How well do first-principles methods describe BaCr2O4 (Pmmn)?

Volume
- measured: 13.37 Å³/atom (diffraction)
- calculated, HSE: 13.37 Å³/atom
- calculated, r²SCAN: 13.4 Å³/atom
- calculated, r²SCAN+U: 13.48 Å³/atom